Calculated properties

At the DFT-HSE06 level, CaYMgTaO<sub>6</sub> (space group Pc) shows a calculated least direct gap of 6.11 eV.
At the DFT-r2SCAN level, Sc2Te2Se (space group P63/mmc) shows a formation energy of -1.53 eV/atom.
According to DFT-r2SCAN, a (001)-oriented surface of Ac<sub>2</sub>S<sub>3</sub> (actinium sesquisulfide) (space group I-42d) has a semilocal ionisation energy of 4.73 eV and a semilocal electron affinity of 2.07 eV.
At the DFT-HSE06 level, BiSc(BO3)2 (space group R-3) shows a calculated band gap of 5.11 eV.
At the rev-vdW-DF2 level, TlBi<sub>2</sub>Te<sub>4</sub> (space group R-3m) shows a density of 7.87 g/cm³, an energy above competing phases of 53 meV/atom and a states at Fermi level of 0.75 per eV per atom.
According to DFT-r2SCAN, LiCaP (space group Pnma) has a shear modulus of 40 GPa and a Young's modulus of 95 GPa.
According to r²SCAN+rVV10, KGaSe<sub>2</sub> (space group I4/mcm) has a bulk modulus of 30 GPa.
According to DFT-r2SCAN, rock-salt titanium(III) nitride (space group Fm-3m) has a volume of 9.5 Å³/atom. Experiment gives it a volume of 9.49 Å³/atom (diffraction).
According to DFT-r2SCAN, a (100)-oriented ordered GeTe<sub>0.2</sub>S<sub>1.8</sub> surface (space group P-4) has a surface energy of 0.46 J/m2.
According to r²SCAN+rVV10, ordered Rb<sub>1.5</sub>K<sub>0.5</sub>TeO<sub>3</sub> (space group P-3) has a density-of-states mass of the electrons of 2.03 mₑ, a density-of-states mass of the holes of 2.55 mₑ, an electrons' least distance to the next band, among the states near their edge of 0.69 eV, an electron mass in the lightest direction of 1.14 mₑ, an electron mass in the heaviest direction of 1.92 mₑ and a distance from the electrons' edge to the other spin's of 0.00 eV.
According to DFT-r2SCAN, a (100)-oriented Ti<sub>3</sub>ON<sub>3</sub> surface (space group I-43m) has an adsorption energy of whole CO2 in r2SCAN of -1.14 eV.
According to DFT-HSE06, Ti<sub>2</sub>TaFe<sub>6</sub>AlSi<sub>2</sub> (space group Immm) has a calculated least direct gap of 2.12 eV and a calculated band gap with spin-orbit coupling of 1.84 eV.
According to DFT-r2SCAN, Ca3Si2O7 (space group P21/c) has a calculated band gap of 5.09 eV.
According to DFT-r2SCAN, TiMnIr<sub>2</sub> (space group Fm-3m) has a magnetic moment of 1.23 μB/atom.
At the DFT-r2SCAN level, a (210)-oriented ScPdSi surface (space group Pnma) shows a surface energy of 1.57 J/m2.
At the r²SCAN+rVV10 level, AcBN<sub>2</sub> (space group R-3c) shows a formation energy of -1.51 eV/atom.
According to DFT-r2SCAN, the (30-1) surface of Sc2Nb2N5H (space group C2) has a surface energy of 1.24 J/m2.
At the DFT-r2SCAN level, Sr<sub>5</sub>NiPt<sub>2</sub>Zn<sub>2</sub> (space group Cmcm) shows a magnetic moment of 0.00 μB/atom.
At the DFT-r2SCAN level, the (001) surface of KMo2O5 (space group Pnma) shows an adsorption energy of whole H2 in r2SCAN of -0.07 eV.
According to r²SCAN+rVV10, a (102)-oriented surface of GeF<sub>2</sub> (germanium(II) fluoride) (space group P2<sub>1</sub>2<sub>1</sub>2<sub>1</sub>) has a surface energy of 0.26 J/m2.
According to DFT-r2SCAN, Mg<sub>6</sub>VMn<sub>3</sub>Fe<sub>5</sub>H<sub>30</sub> (space group P1) has a largest atomic moment of 3.89 μB, a magnetisation of 0.00 T and a lead of parallel spins over the best other order of -100 meV per magnetic atom.
According to DFT-r2SCAN, Y<sub>3</sub>Ga<sub>3</sub>Ir<sub>2</sub>O<sub>12</sub> (space group Ia-3d) has a density of 7.33 g/cm³, an energy above competing phases of 74 meV/atom and a cohesive energy of 5.88 eV/atom.
At the DFT-r2SCAN level, Ca<sub>4</sub>SiTe<sub>2</sub> (space group I-42d) shows a formation energy of -1.27 eV/atom.
According to r²SCAN+rVV10, Ag<sub>3</sub>VS<sub>4</sub> (space group I-42m) has a magnetic moment of 0.00 μB/atom.
At the the study of adsorption in HSE06+D4 (starting from r²SCAN's structures) level, a (110)-oriented Mg<sub>5</sub>Ga<sub>6</sub>O<sub>14</sub> surface (space group Cmc2<sub>1</sub>) (slab: large) shows an adsorption energy of OH by HSE06+D4 of 0.00 eV.
According to DFT-r2SCAN, a neutral S vacancy (V<sub>S</sub>) in Li<sub>4</sub>CaSi<sub>2</sub>S<sub>2</sub> (space group P-3m1) (S-rich limit) has a formation energy of 5.21 eV.
At the DFT-r2SCAN level, WMn<sub>4</sub>Sb<sub>4</sub> (space group I4/m) shows a shear modulus of 20 GPa and a Young's modulus of 53 GPa.
At the DFT-r2SCAN level, a (311)-oriented Co<sub>3</sub>Si surface (space group Fm-3m) shows a surface energy of 2.44 J/m2.
At the DFT-r2SCAN level, Gd2Ru2O7 (space group Fd-3m) shows a volume of 12.2 Å³/atom.
At the DFT-r2SCAN level, La<sub>2</sub>NiHfO<sub>6</sub> (space group P2<sub>1</sub>/c) shows a calculated band gap of 3.20 eV.
At the DFT-r2SCAN level, LuHf<sub>2</sub>ZrN<sub>5</sub> (space group Cmc2<sub>1</sub>) shows a bulk modulus of 220 GPa.
At the DFT-HSE06 level, Sr<sub>2</sub>Si<sub>5</sub>N<sub>8</sub> (space group Pmn2<sub>1</sub>) shows a calculated least direct gap of 4.50 eV and a calculated band gap with spin-orbit coupling of 4.46 eV. Experiment gives it an optical gap of 4.4 eV (approximate, reflection spectrum).